DFT results

| Compound | Space group | observed | Method | Bulk modulus B_0 [GPa] |
|---|---|---|---|---|
| wurtzite gallium phosphide | P6_3mc, no. 186 | GaP (zinc blende, F-43m): bulk modulus 87.5 GPa (single crystal, single-crystal XRD in diamond anvil cell) | r²SCAN+rVV10 | 90 |
| Sc2Cu17 | R-3m, no. 166 | - | DFT-r2SCAN | 141 |
| MoCr2 | Fd-3m | - | r²SCAN+rVV10 | 279 |
| Y5SnTe4 | I4/m, no. 87 | - | DFT-r2SCAN | 63 |
| ThBC | P4_122, no. 91 | - | DFT-r2SCAN | 134 |
| Ba2SnIrO6 | Fm-3m, no. 225 | - | DFT-r2SCAN | 173 |
| LiTiPt2 | I4/mmm | - | DFT-r2SCAN | 179 |
| Y2AsTe | R-3m, no. 166 | - | DFT-r2SCAN | 72 |
| NaSrCu | P-3m1 | - | DFT-r2SCAN | 14 |
| RaAg2MnV2O8 | P-3 | - | r²SCAN+U | 88 |
| Re2Se3S | P-1, no. 2 | - | r²SCAN+rVV10 | 54 |
| orthorhombic Ba2EuCu3O7 | - | - | DFT-r2SCAN | 124 |
| CaCd3O4 | Imm2 | - | DFT-r2SCAN | 112 |
| Hf3ZrC2 | R-3m, no. 166 | - | DFT-r2SCAN | 137 |
| ScCrO3 | R3c | - | r²SCAN+U | 204 |
| KBa4O5 | Immm | - | r²SCAN+rVV10 | 63 |